TiAg in P-3m1, 2 + 2 superlattice by PBEsol -> intrinsic resistivity at 300 K 81.6 micro-ohm cm
TaNiCuZn in F4̄3m by r2SCAN -> intrinsic resistivity at 300 K 32.7 micro-ohm cm
YAg₂ in I4/mmm by PBEsol -> intrinsic resistivity at 300 K 10.6 micro-ohm cm
ZrTi₃Zn₄ in P4mm by r2SCAN -> intrinsic resistivity at 300 K 50.2 micro-ohm cm
LaCo₂B₂ in I4/mmm by r2SCAN -> intrinsic resistivity at 300 K 23.5 micro-ohm cm [experimental value: resistivity 70 μΩ cm (polycrystal, 300 K, DC four-probe)]
Pt₃Cu in P4/mmm by PBEsol -> intrinsic resistivity at 300 K 10.8 micro-ohm cm
MgAuZn2 in P4/mmm by r2SCAN -> intrinsic resistivity at 300 K 6.7 micro-ohm cm
TiTa₂Nb₃N₆ in P3m1 by r2SCAN -> intrinsic resistivity at 300 K 52.9 micro-ohm cm
WMo3N4 in Pmm2 by r2SCAN -> intrinsic resistivity at 300 K 43.1 micro-ohm cm
Sc4As3Te in Cmmm by PBEsol -> intrinsic resistivity at 300 K 18.3 micro-ohm cm
Mo₄GeSi₇ in Pmm2 by PBEsol -> intrinsic resistivity at 300 K 16.8 micro-ohm cm
Zr2Zn2Sn in Cmmm by r2SCAN -> intrinsic resistivity at 300 K 44.3 micro-ohm cm